HSE06 run on ZnAlON (R32) finished: calculated bandgap = 3.18 eV
r2SCAN+rVV10 run on ThMo6S8 (R-3) finished: bulk modulus = 112 GPa
r2SCAN run on K2MgAu9 (Pmna) finished: volume per atom = 21.5 A^3/atom
r2SCAN run on V2FePd3 (#123) finished: elastic shear modulus = 53 GPa, Young's modulus = 139 GPa
a search for surface states (r2SCAN) run on Sr2Be(SO4)(OH)2F2 (#5) (remark: may differ on a face or cut of like energy) finished: calculated combined extension of occupied and unoccupied surface states into the gap = 0.61 eV, calculated band gap narrowing due to occupied surface states = 0.50 eV, calculated energy depth to which empty surface states extend into the bandgap = 0.11 eV
r2SCAN+rVV10 run on BaBe2As2 (#164) finished: minimum swap energy ΔE_swap over pairs of unlike atoms = 2.42 eV
r2SCAN run on Zr2NbC3 (Immm) finished: ΔEf = -0.89 eV atom⁻¹
r2SCAN with spin-orbit coupling run on ZnBeS2 (#31) finished: r2SCAN Rashba fraction of the CBM spin texture = 0.00 %, valence-band-edge valley splitting calculated with r²SCAN = 0.000 meV
r2SCAN run on B2 YCu finished: bulk modulus = 75 GPa; vs measured: bulk modulus = 70.5 GPa (single crystal, from single-crystal elastic constants)
r2SCAN run on Fe13Cu2Si4 (#63) finished: highest magnetic moment on any atom = 2.85 μB, saturation magnetisation μ_0M_s = 1.65 T, spin polarization ratio at the Fermi energy (absolute value) = 33 %, energy change from FM to the most stable non-FM ordering = 28 meV per magnetic atom
band alignment (HSE06, as a correction to r2SCAN+rVV10) run on K4Ba8SbAs3O4(121) (#6), against: Si finished: electron barrier height Φe from silicon calculated with the HSE06 hybrid functional = 3.56 eV, hole barrier height from Si (HSE06) = -3.52 eV, lowest barrier to carrier injection from silicon with the HSE06 hybrid functional = -3.52 eV
r2SCAN+rVV10 run on Cs2V3Sn2Sb3 (#166) finished: magnetization M = 0.01 μB per atom
PBEsol run on ordered YTe0.5Se0.5 (#160) finished: bulk modulus = 77 GPa
r2SCAN+U ΔSCF, scaled to measurement run on Rb3GdMgHfO6 (#5) finished: estimated E_abs (Ce³⁺, lowest 4f→5d) = 2.07 eV
r2SCAN run on SrZr(BO3)2 (#148) finished: ΔEf = -3.17 eV atom⁻¹
r2SCAN run on RbHf2Zr2N5 (P63/mmc) finished: calculated bandgap = 0.00 eV
r2SCAN+U run on LiNi8Ga3O16 (C2) finished: highest magnetic moment on any atom = 1.63 μB, saturation magnetisation μ_0M_s = 0.43 T, spin polarization ratio at the Fermi energy (absolute value) = 100 %, energy change from FM to the most stable non-FM ordering = 7 meV per magnetic atom
r2SCAN+rVV10 run on Ti2SbTe2 (#194) finished: elastic shear modulus = 23 GPa, Young's modulus = 59 GPa
r2SCAN run on ScZr2NbC2N2 (R-3m), dilute Cu solute finished: ΔH_sol(Cu) = 2.39 eV, Cu dissolution enthalpy under solute-saturated conditions = 2.39 eV, ΔV per Cu atom = 0.1 Å³, heat of solution at saturation minus that from the element = 0.00 eV
r2SCAN run on LaSc18Hf5N24 (#139) finished: bulk modulus = 221 GPa
r2SCAN run on ZnSc4Hf(AsO4)6 (#8) finished: ΔEf = -2.28 eV atom⁻¹
r2SCAN+U run on CaFe2(PO4)2(OH) (Pbam) finished: ΔEf = -2.38 eV atom⁻¹
r2SCAN run on SrCaLaCu2ZnSi3(203) (#40) finished: surface energy per unit area = 1.09 J m-2
r2SCAN+rVV10 run on Cs2ZrO3 (Cmce) finished: elastic shear modulus = 11 GPa, Young's modulus = 30 GPa
HSEsol run on Sr7Sc16CrSe32 (#2) finished: ΔEf = -1.99 eV atom⁻¹
HSE06 run on KAgTe (#194) finished: calculated smallest direct gap = 1.42 eV, calculated fundamental gap including spin–orbit effects = 1.22 eV
r2SCAN+rVV10 run on Ni3In (P63/mmc) finished: density = 9.64 g/cm^3, E_coh = 4.41 eV atom⁻¹, total DOS at the Fermi energy = 0.657 per eV per atom
r2SCAN+rVV10, against HSE06's band edges run on graphane (CH) (#164), point defect B_C finished: depth of the donor charge transition level from the CBM = 4.52 eV, dopant acceptor level above the VBM = 1.72 eV, depth of the deepest CTL from the closest band edge = 1.72 eV
r2SCAN run on K2Pt3S4 (#69) finished: volume per atom = 24.0 A^3/atom
r2SCAN run on Cu3Ga2IrO6(10-10) (#193) (remark: with the H2O split) finished: Ead of H2O on a metal(loid) cation = -1.02 eV, relative energy of adsorption ΔEad(CO) − ΔEad(H2O) at a surface metal or metalloid ion = 0.54 eV
r2SCAN+D4 run on Ra2VO2N2H (#62) finished: ΔEf = -1.89 eV atom⁻¹
r2SCAN run on CaMgSnSiP4 (Pc) finished: volume per atom = 24.1 A^3/atom